PBEsol predicts that ordered Hf<sub>0.5</sub>Zr<sub>0.5</sub>TiFeRu (P-4m2) has a volumetric mass density of 9.611 g cm⁻³, an average distance from each atom to its closest neighbor of 2.670 Å, a cell length a of 4.360 Å, a lattice parameter c of 6.173 Å and a ⟨d<sub>NN</sub>⟩ (Fe site, 8-fold coordination) of 2.671 Å.

vdW-DF-cx gives CuPN<sub>2</sub> (I-42d) ((100) in-plane biaxial strain of +1.6%) a V/N of 10 A^3/atom.

optB88-vdW predicts that Zr4Si5Ge3 (Cm) has a DOS near E<sub>F</sub> (about ±0.4 eV) of 0.306 states/eV per atom.

PBEsol gives TaZr<sub>3</sub>Si<sub>4</sub>C<sub>8</sub> (P1) an E<sub>f</sub> of -0.1 eV atom⁻¹.

PET-MAD-S 1.6+D3(BJ) (machine-learned potential) gives VCs<sub>3</sub>O<sub>4</sub> (Imm2) an incompressibility of 27 GPa.

MN15-L gives SiCl<sub>4</sub> (I-43m) a calculated E<sub>g</sub> (direct) of 5.656 eV.

r2SCAN predicts that IrRuO<sub>4</sub> (Pmn2<sub>1</sub>) (+2.4% (001) biaxial strain, out-of-plane dimension fixed) has an average distance from each atom to its closest neighbor of 1.976 Å, a minimum first-shell coordination distance d<sub>min</sub> of O of 1.952 Å and a longest center-to-vertex distance in the O coordination polyhedron of 2.032 Å.

r2SCAN gives ZrV2Te4 (Cm) a cell length a of 14.59 Å, a cell length b of 4.046 Å, a lattice parameter c of 7.020 Å, a volumetric mass density of 6.358 g cm⁻³, an average distance from each atom to its closest neighbor of 2.811 Å and a β (conventional cell) of 117.5 degrees.

vdW-DF3-opt1 predicts that Se (R-3m) (external pressure of 2 GPa) has a V/N of 24 A^3/atom. Measurements on Se (P21/c) at ambient pressure find a volume of 28.47 Å³/atom (173 K, diffraction).

MS-B86bl predicts that β-USi<sub>2</sub> (P6/mmm) ((10-10) in-plane biaxial strain of +3%) has a V/N of 18 A^3/atom. In the lab, unstrained USi2 (P6/mmm) shows a volume of 20.08 Å³/atom (diffraction).

PBEsol+U gives Zr<sub>2</sub>PbBaO<sub>6</sub> (Amm2) a reciprocal of the direction-averaged inverse hole effective mass of 0.840 m_e.

r2SCAN predicts that La2Ru3Pd4 (Fmmm) has an E<sub>f</sub> of -0.4 eV atom⁻¹.

LDA predicts that GaBAl3O8 (Cm) (remark: doubtful: the average over energy may be far from the value at the Fermi level itself, and can even change the other way) has a DOS near E<sub>F</sub> (about ±0.4 eV) of 0.397 states/eV per atom.

AM05 predicts that Zn<sub>3</sub>Ge (P6<sub>3</sub>/mmc) (in the unit cell of Cu<sub>3</sub>Ge) has a DOS near E<sub>F</sub> (about ±0.2 eV) of 0.316 states/eV per atom.

MACE-MPA-0 (machine-learned potential) gives trigonal Ti2SiCrC4 (P3m1) a single-crystal elastic constant C44 of 53.18 GPa, a Poisson's ratio from the Hill-averaged bulk and shear moduli of 0.321, an aggregate compressional wave velocity V<sub>P</sub> of 7.801 km s⁻¹, a polycrystalline transverse sound velocity of 4.009 km s⁻¹ and a Debye temperature (elastic) of 587.4 K.

PBEsol predicts that Bi<sub>2</sub>Si<sub>2</sub>O<sub>7</sub> (C2/m) (+1% (001) biaxial strain, out-of-plane dimension fixed) has a reciprocal of the direction-averaged inverse hole effective mass of 0.889 m_e, an energy relative to the unstrained structure of 1.923 meV per atom and an average in-plane stress (tensile positive) of 2.619 GPa.

PET-OMat-S (machine-learned potential) gives Ni<sub>4</sub>Pd<sub>2</sub>FeMn (Pmm2) an isotropic shear modulus μ (Hill approximation) of 78.87 GPa, a Young's modulus E in the Hill approximation of 196.9 GPa, a Poisson's ratio from the Hill-averaged bulk and shear moduli of 0.248, an aggregate compressional wave velocity V<sub>P</sub> of 5.020 km s⁻¹, a polycrystalline transverse sound velocity of 2.905 km s⁻¹ and a Debye temperature (elastic) of 414.7 K.

EAM (force field) predicts that Al<sub>2</sub>Ni (C2/m) ((100) in-plane biaxial strain of +1.5%) has an energy relative to the unstrained structure of 4.254 meV per atom and an average in-plane stress (tensile positive) of 3.263 GPa.

PBEsol gives RuPt6Ag3 (P3m1) a DOS near E<sub>F</sub> (about ±0.2 eV) of 0.975 states/eV per atom.

r2SCAN gives ordered Sn<sub>0.5</sub>Ge<sub>0.5</sub>Pb<sub>2</sub> (Cm) (under uniaxial strain of -3% in the [010] direction) a longest center-to-vertex distance in the Sn coordination polyhedron of 2.925 Å and an average transverse strain of 1.006 %.

r2SCAN gives NiTaSi<sub>2</sub> (Cmcm) (in the unit cell of ZrNiSi<sub>2</sub>) a DOS near E<sub>F</sub> (about ±0.2 eV) of 0.436 states/eV per atom, an isotropic shear modulus μ (Hill approximation) of 47.36 GPa, a Young's modulus E in the Hill approximation of 125.9 GPa, a Poisson's ratio from the Hill-averaged bulk and shear moduli of 0.329, an aggregate compressional wave velocity V<sub>P</sub> of 4.692 km s⁻¹ and a polycrystalline transverse sound velocity of 2.367 km s⁻¹.

PBEsol gives SnTi<sub>2</sub>Ca<sub>2</sub>O<sub>8</sub> (C2/m) a Debye temperature (elastic) of 458.4 K.

rMS-RPBEl predicts that Ga<sub>4</sub>B<sub>2</sub>P<sub>5</sub>Sb (P3m1) has a DOS near E<sub>F</sub> (about ±0.4 eV) of 0.117 states/eV per atom.

PBEsol predicts that Zn<sub>3</sub>PbSe<sub>3</sub>Te (Pmm2) has a calculated E<sub>g</sub> (direct) of 1.698 eV.